Crystal  Space group  System  experiment  Theory  Remark  Volume [A^3/atom]
orthorhombic WMo₃S₆Se₂  Imm2, No. 44  at 2 GPa  -  rev-vdW-DF2  -  17.9
CBr4  I-42m  -  CBr4 (C2/c): volume = 31.88 Å³/atom (diffraction)  DFT-LDA  -  26.1
rhombohedral ordered NaBr₀.₅I₀.₅  R3̄m, No. 166  P2/m order with 50% unlike pairs  -  GGA-PBEsol  -  29.2
rhombohedral MgHg₂ZnTe₄  R3m, No. 160  R3m order with 10% unlike pairs  -  HSE  -  33.3
tetragonal Bi₄Sn₃O₁₂  I4/mmm, No. 139  -  -  r2SCAN+D3(BJ)  -  13.6
LuZrNO2  I212121  at 8 GPa  -  PET-OMat-S (machine-learned potential)  -  12.6
U2Cr3Si  P63/mmc  -  -  r²SCAN  -  15.0
rhombohedral GdAlH₆  R3̄m, No. 166  -  -  r²SCAN  -  8.6
tetragonal Cs₂RbVOF₅  I4mm, No. 107  -  -  PET-OMat-S (machine-learned potential)  -  20.5
monoclinic Rb₂NbBr₂I₄  C2/m, No. 12  +1% uniaxial strain along [100]  -  GGA-PBEsol  -  36.9
trigonal Ca₃Zn₂Ga  P3̄m1, No. 164  -  -  GGA-PBEsol  -  23.6
orthorhombic ordered Mg₀.₅Zn₀.₅S  Pmc2₁, No. 26  -2.4% uniaxial strain along [010]  -  GGA-PBEsol  -  20.7
cubic Pd₃In₇  Im3̄m, No. 229  +1.2% uniaxial strain along [001]  -  GGA-PBEsol  -  21.1
orthorhombic Ti₂Ni₃  Cmcm, No. 63  +2% uniaxial strain along [100]  -  GGA-PBEsol  -  12.5
rhombohedral Au₄B  R3̄m, No. 166  -  -  GGA-PBEsol  -  16.0
tetragonal NbNi₄Pd₂Zn  P4̄m2, No. 115  -  -  GGA-PBEsol  -  12.5
tetragonal EuNi₄Sb₂  P4₂/mnm, No. 136  -  -  r²SCAN  -  16.7
monoclinic MnTaSe₃  P2₁/m, No. 11  -  -  r2SCAN+rVV10  doubtful: it relaxed to a cell whose proportions differ from the given one's by over 8%  20.7
hexagonal Co₃Si  P6₃/mmc, No. 194  +1.5% uniaxial strain along [1-100]  -  r2SCAN+rVV10  -  10.1
monoclinic Ga₂AlBN₄  Pm, No. 6  -  -  MACE-MPA-0 (machine-learned potential)  -  9.8
rhombohedral Ga₆AlP₆As  R3m, No. 160  -  -  HSE  -  20.7
tetragonal Hf₂FeCu  P4/mmm, No. 123  -  -  AM05  -  15.6
rhombohedral PbSb₃  R3̄m, No. 166  -  -  PET-MAD-S 1.6 (machine-learned potential)  -  32.8
hexagonal Gd₃O  P6₃22, No. 182  -  -  GGA-PBEsol  -  23.0
trigonal Li₂AgF₃  P3̄m1, No. 164  -  -  PBEsol0  -  9.7
KCrO2  C2/m  -  KCrO2 (R-3m): volume = 11.97 Å³/atom (diffraction)  PET-OMat-S (machine-learned potential)  -  12.7
orthorhombic Nb₆MoPd  Cmmm, No. 65  -  -  PET-OMAD-S (machine-learned potential)  -  16.9
Ge3Si2C  P3m1  -3% uniaxial strain along [0001]  -  GGA-PBEsol  -  17.9
tetragonal PrScSb  I4/mmm, No. 139  -  -  PET-OMat-S (machine-learned potential)  -  28.0
trigonal In₄Ga₂Te₃Se₃  P3m1, No. 156  at 2 GPa  -  r2SCAN+D3(BJ)  -  28.9
tetragonal ScPt₆Ag  P4/mmm, No. 123  -  -  r²SCAN  -  15.7
rock-salt ScSb  Fm3̄m, No. 225  -  volume = 25.14 Å³/atom (diffraction)  GGA-PBEsol  -  24.5